First-principles data

## cubic lanthanum aluminate (space group Pm3̄m), under uniaxial strain of -1.5% in the [111] direction
GW (G0W0 from PBE) results
computed minimum direct band gap: 4.683 eV
lab value: unstrained LaAlO3 (perovskite, R-3c): band gap 5.6 eV

## α-NaFeO2-type potassium bismuth sulfide
PBEsol0 results
computed minimum direct band gap: 3.011 eV
lab value: KBiS2 (alloy, Fm-3m): band gap 1.23 eV (diffuse reflectance)

## Mg₃P₂ (magnesium phosphide) (space group Pn3̄m), lattice parameters set to Mg₃As₂ values
r2SCAN meta-GGA results
computed minimum direct band gap: 1.569 eV
lab value: unstrained Mg3P2 (Ia-3): band gap 1.6 eV (approximate value)

## NaGe₃P₃ (space group Pmc2₁)
HSE03 results
computed minimum direct band gap: 1.869 eV